Computed values

In2Ga2As3Sb (Pm), +1% biaxial strain in the (001) plane by PBEsol -> a 6.016 Å, lattice constant b 4.260 Å, unit-cell parameter c 8.467 Å, crystallographic density Dx 5.476 g/cm3, ⟨dNN⟩ 2.535 Å, minimum distance from In to its nearest neighbors 2.637 Å
Cu3AuGe4 (P2/m, monoclinic), +3% strain applied along the [100] axis by PBEsol -> a 5.188 Å, lattice constant b 3.856 Å, unit-cell parameter c 6.532 Å, crystallographic density Dx 8.618 g/cm3, ⟨dNN⟩ 2.498 Å, minimum distance from Ge to its nearest neighbors 2.444 Å
KLaSi4 (Pmmm), +3% biaxial strain in the (100) plane by RPBE+D3 -> density of states within about 0.2 eV of the Fermi energy 0.412 states/eV per atom
Al7Cu4Ru (Pmmm, orthorhombic) by PBE -> density of states within about 0.4 eV of the Fermi energy 0.377 states/eV per atom
NiCrC2O6 (R-3, rhombohedral) by PET-OMat-S (machine-learned potential) -> volume per atom 9.9 Å³ per atom
CeCdCuO4 (I4mm), +0.5% uniaxial strain along [110] by SevenNet-0 (machine-learned potential) -> strain energy 0.236 meV/atom, axial stress under uniaxial loading (tensile positive) 1.175 GPa
HfTiCN (P4/mmm, tetragonal) by PBEsol -> density of states within about 0.2 eV of the Fermi energy 0.301 states/eV per atom, average vF 6.585 10⁵ m/s
ZrAl2BaS6 (I-42m, tetragonal) by PBE -> crystallographic density Dx 3.898 g/cm3, ⟨dNN⟩ 2.511 Å, a 6.443 Å, unit-cell parameter c 9.746 Å, mean distance between the S site and its first-shell neighbors 2.462 Å
Ta2W (Fmmm), +0.75% uniaxial strain along [100] by PET-OMAD-S (machine-learned potential) -> strain energy 0.379 meV/atom, axial stress under uniaxial loading (tensile positive) 0.949 GPa
tetragonal perovskite TiBaO3, +1% strain applied along the [001] axis by PBE -> minimum optical phonon frequency ω_min at the Γ point (imaginary modes negative) -106.5 cm⁻¹, ε∞ (isotropic average) 5.831, directionally averaged long-wavelength refractive index 2.415, linear birefringence (e-ray index minus o-ray index) -0.217 [measured: unstrained TiBaO3 (P4mm): refractive index = 2.4 (average), size of the birefringence = 0.097 (single crystal, at 450 nm); unstrained TiBaO3 (tetragonal perovskite, P4mm): electronic permittivity = 5.3 (single crystal, ellipsometry)]
ordered W0.25Mo0.75 (Cmmm, orthorhombic), -4.5% strain applied along the [010] axis by PBEsol -> density of states within about 0.2 eV of the Fermi energy 0.612 states/eV per atom, average vF 7.273 10⁵ m/s, axial stress under uniaxial loading (tensile positive) -15.24 GPa
ordered Cd0.75Zn0.25S0.5Se0.5 (Pm, monoclinic), +1.5% strain applied along the [010] axis by PBE -> volume per atom 26.4 Å³ per atom
cinnabar HgTe by PET-OMat-S (machine-learned potential) -> bulk elastic modulus 12 GPa [measured: HgTe (zincblende, F-43m): bulk modulus = 43 GPa]
A-type Gd2O3 by PBEsol -> calculated bandgap energy 2.98 eV [measured: Gd2O3 (Ia-3): band gap = 5.2 eV]
ordered W0.125Mo0.875N (P3m1, trigonal) by revTPSS -> calculated bandgap energy 0.00 eV
VWSSe3, 2D sheet, cell parameters taken from WMoSSe3 by RPBE+SOC -> density of states within about 0.2 eV of the Fermi energy 0.647 states/eV per atom
NbZrPb2O6 (P4mm, tetragonal), (001)-plane biaxial strain: -1.2% by SevenNet-l3i5 (machine-learned potential) -> volume per atom 14.6 Å³ per atom
ordered Mg0.5Zn0.5Te (P3m1, trigonal) by r²SCAN -> calculated bandgap energy 1.82 eV
Ta2LuLaO8 (C2, monoclinic) by PBE -> minimum distance from O to its nearest neighbors 1.873 Å, maximum first-shell O–neighbour separation r_max 1.965 Å
ordered Pt3Li3ZnSn0.5Ge0.5 (Fmm2, orthorhombic) by MS2 (remark: doubtful: it includes the strain energy of another functional's geometry) -> E_form -0.44 eV per atom
Ni4ZrCe (F-43m, cubic) by PET-OMat-S (machine-learned potential) -> volume per atom 14.8 Å³ per atom
Al6AgAuHf4 (C2/m, monoclinic) by LAK (remark: doubtful: it includes the strain energy of another functional's geometry) -> E_form -0.44 eV per atom
AlGa2As3 (P3m1, trigonal) by MACE-MPA-0 (machine-learned potential) -> volume per atom 23.5 Å³ per atom
Al2YLaS6 (R32, rhombohedral), (0001)-plane biaxial strain: +2.4% by HSE06@PBE -> calculated smallest direct gap 2.404 eV